Computed values

When neutral Au on the Se site (next to 3 Au, 2 Ba and 1 Sc) in BaScAuSe3 in P2_1/m (periodic cell with 24 atoms) is calculated with hybrid DFT (HSE06), the calculated largest energy gap near the Fermi level is 0.456 eV and the calculated energy separation between the highest filled and lowest empty states is 0.000 eV. We ran DD-PBE0 on BiCrF6 in R-3 and found that its calculated largest energy gap near the Fermi level is 6.584 eV, its calculated energy separation between the highest filled and lowest empty states is 6.584 eV and its largest local spin magnetic moment μ_spin is 2.595 Bohr magnetons. We ran hybrid DFT (HSE06) on a neutral Y-on-Mg antisite (site 1 of 2) in Mg2YBiO6 in R3 (40-atom cell) and found that its calculated largest energy gap near the Fermi level is 3.155 eV and its calculated energy separation between the highest filled and lowest empty states is 0.000 eV. We ran DFT (LDA) on Se incorporated on the S sublattice in ZnPS3 in R-3 (substituted fraction x = 1/24) and found that its calculated largest energy gap near the Fermi level is 1.863 eV and its calculated energy separation between the highest filled and lowest empty states is 1.863 eV. In experiments on undoped ZnPS3 (C2/m), the optical gap is 3.4 eV. When a neutral Se vacancy (site 5 of 5) in TiPt3S3Se5 in Cm (24-atom cell) is calculated with B1WC, the calculated largest energy gap near the Fermi level is 0.530 eV and the calculated energy separation between the highest filled and lowest empty states is 0.530 eV. We ran hybrid DFT (HSE06) on Ba3Sn2O7 in Cmmm and found that its calculated largest energy gap near the Fermi level is 3.468 eV and its calculated energy separation between the highest filled and lowest empty states is 3.468 eV. When delafossite silver indium oxide in R-3m is calculated with DD-PBE0, the calculated largest energy gap near the Fermi level is 1.877 eV and the calculated energy separation between the highest filled and lowest empty states is 1.877 eV. In experiments on it, the band gap is 2.0 eV. When Sr2CaMoO6 in P21/c is calculated with r2SCAN0, the calculated largest energy gap near the Fermi level is 4.909 eV and the calculated energy separation between the highest filled and lowest empty states is 4.909 eV. Experimentally, it has a band gap of 2.7 eV (powder, diffuse reflectance). When Ga incorporated on the Hg sublattice (site 1 of 3) in MgCd3Hg3S7 in P1 (substituted fraction x = 1/6) is calculated with hybrid DFT (HSE06), the calculated largest energy gap near the Fermi level is 1.437 eV and the calculated energy separation between the highest filled and lowest empty states is 0.000 eV. We ran DD-RSH-CAM on Ba2YAuO6 in Fm-3m and found that its calculated largest energy gap near the Fermi level is 4.494 eV and its calculated energy separation between the highest filled and lowest empty states is 4.494 eV. We ran r2SCAN+rVV10 on In incorporated on the Hf sublattice in HfSnSe4 in P-3m1 (substituted fraction x = 1/4) and found that its calculated largest energy gap near the Fermi level is 0.515 eV and its calculated energy separation between the highest filled and lowest empty states is 0.000 eV. We ran DFT (PBEsol) on Br incorporated on the O sublattice in alpha-gallium oxide (substituted fraction x = 1/24) and found that its calculated largest energy gap near the Fermi level is 2.020 eV and its calculated energy separation between the highest filled and lowest empty states is 0.000 eV. When undoped Ga2O3 (α, corundum, R-3c) is measured, the band gap is 5.1 eV. When Zn incorporated on the Hg sublattice in mercuric fluoride in Fm-3m (substituted fraction x = 1/16) is calculated with hybrid DFT (HSE06), the calculated largest energy gap near the Fermi level is 2.939 eV and the calculated energy separation between the highest filled and lowest empty states is 2.939 eV. We ran DFT (PBEsol) on CsAlSe2 in Ama2 and found that its calculated largest energy gap near the Fermi level is 2.737 eV and its calculated energy separation between the highest filled and lowest empty states is 2.737 eV. We ran HSE06+SOC on Y substituting for Mg in MgCN2 in R-3m (1 in 16) (remark: doubtful: the k-mesh, or the interpolation on it, may be too coarse) and found that its calculated largest energy gap near the Fermi level is 4.351 eV, its total spin magnetic moment of the cell is 0.996 Bohr magnetons and its largest local spin magnetic moment μ_spin is 0.320 Bohr magnetons. When Ru incorporated on the Si sublattice in thortveitite-type scandium disilicate (substituted fraction x = 1/8) is calculated with DFT (r2SCAN) (remark: doubtful), the calculated largest energy gap near the Fermi level is 1.917 eV. We ran rVV10 on Sb incorporated on the Se sublattice in 2H-tungsten diselenide (substituted fraction x = 1/16) and found that its calculated largest energy gap near the Fermi level is 0.867 eV and its calculated energy separation between the highest filled and lowest empty states is 0.000 eV. When undoped WSe2 (2H, P63/mmc) is measured, the band gap is 1.2 eV (bulk, indirect). When Cs4BeP2 in R-3m is calculated with DFT (PBEsol), the calculated largest energy gap near the Fermi level is 1.135 eV and the calculated energy separation between the highest filled and lowest empty states is 1.135 eV. We ran DD-RSH-CAM on Ga3AlAs2Sb2 in Cmm2 and found that its calculated largest energy gap near the Fermi level is 0.766 eV and its calculated energy separation between the highest filled and lowest empty states is 0.766 eV. When Ag incorporated on the Au sublattice in ordered K1.5Na0.5AuBi in Pm (25% Ag doping) is calculated with DFT (r2SCAN), the calculated largest energy gap near the Fermi level is 0.953 eV and the calculated energy separation between the highest filled and lowest empty states is 0.953 eV. We ran DFT (PBEsol) on a neutral Ti vacancy (site 2 of 3) in SrPb2Ti3O9 in Pm (periodic cell with 30 atoms) and found that its calculated largest energy gap near the Fermi level is 1.212 eV and its calculated energy separation between the highest filled and lowest empty states is 1.212 eV. When Mg2SeTe in P4/mmm is calculated with PBEsol+SOC, the calculated largest energy gap near the Fermi level is 0.475 eV and the calculated energy separation between the highest filled and lowest empty states is 0.475 eV. We ran hybrid DFT (HSE06) on Ru incorporated on the Co sublattice in TaMnCoGa in F-43m (substituted fraction x = 1/8) and found that its calculated largest energy gap near the Fermi level is 0.837 eV and its calculated energy separation between the highest filled and lowest empty states is 0.000 eV. When ordered In0.75Ga0.25P in I-42m is calculated with SOGGA11-X, the calculated largest energy gap near the Fermi level is 3.280 eV and the calculated energy separation between the highest filled and lowest empty states is 3.280 eV. Experimentally, In0.75Ga0.25P (P63mc) has a band gap of 1.6 eV (nanostructure, 10 K, photoluminescence assigned to band-to-band emission).